Simulation summary

Task: estimate the PET-MAD-S 1.6 (machine-learned potential) result for rock-salt lead telluride.
Answer: longitudinal speed of sound in a polycrystal 2.872 km/s, transverse speed of sound in a polycrystal 1.595 km/s and elastic Debye temperature 161.5 K
As measured, it has a longitudinal speed of sound of 2900 m/s (NaCl type), a transverse speed of sound of 1610 m/s, or 1.61 km/s (rock-salt, ultrasonic) and a Debye temperature of 136 K (from elastic constants, ultrasonic wave velocity).

Q: What does DFT-PBEsol give for Fe3Co4Pt in Cmmm (-1.2% uniaxial strain along [001])?
A: The density of states within about 0.2 eV of the Fermi level is 0.653 states/eV per atom, the spin polarisation near the Fermi level is -42.23 %, the largest spin moment on one atom is 2.735 μB, the energy relative to the unstrained cell is 0.701 meV/atom and the uniaxial stress, positive in tension is -1.172 GPa.

Task: estimate the rSCAN result for orthorhombic Tl$_2$PbSnICl$_5$ in Pmmm (remark: doubtful: it includes the strain energy of another functional's geometry).
Answer: energy of formation -1.03 eV/atom

Task: estimate the DFT (r2SCAN) result for cubic gallium arsenide (-3% (001) biaxial strain).
Answer: mean electron mass 0.06 m_e
As measured, unstrained GaAs (zinc blende, F-43m) has an electron mass of 0.067 m_e (literature value).

Task: estimate the Stillinger-Weber (force field) result for Cd4HgSe2Te3 in Imm2 (remark: without LO-TO splitting).
Answer: top optical phonon 248 cm-1

Q: What does PET-OMat-S (machine-learned potential) give for hexagonal Cu$_3$Sn in P6$_3$/mmc?
A: The volume is 14.5 Å³/atom.
Experiment gives Cu3Sn (Cmcm) a volume of 14.28 Å³/atom (293 K, diffraction).

Task: estimate the DFT-PBEsol result for tetragonal Nb$_2$Pt$_3$Co$_3$ in P-4m2 (in the unit cell of Nb$_2$Ru$_3$Co$_3$).
Answer: calculated band gap 0.00 eV

Q: What does PBE+D3 give for tetragonal HgBa$_2$CuO$_4$ in P4/mmm?
A: The density of states within about 0.2 eV of the Fermi level is 0.092 states/eV per atom.